Computed values

r2SCAN+U predicts that tetragonal chromium tantalate (#109) has a bulk modulus of 233 GPa. In experiments on CrTaO4 (alloy, P42/mnm), the bulk modulus is 181 GPa. r²SCAN gives tetragonal intermetallic Ta2Nb3Mo2 (#139) a bulk modulus of 207 GPa.